PBEsol predicts that Cr3Si in Pm-3n (+2% biaxial strain in the (110) plane) has a cell volume per atom of 11 Å^3/atom. In experiments on unstrained Cr3Si (Pm-3n), the volume is 11.81 Å³/atom (diffraction).
PET-OMAD-S+D3(BJ) (machine-learned potential) predicts that K2NiF4-type Ba₂ZrO₄ (uniaxial [110] strain of +3%) has a cell volume per atom of 17 Å^3/atom. Measurements on unstrained Ba2ZrO4 (I4/mmm) find a volume of 17.16 Å³/atom (diffraction).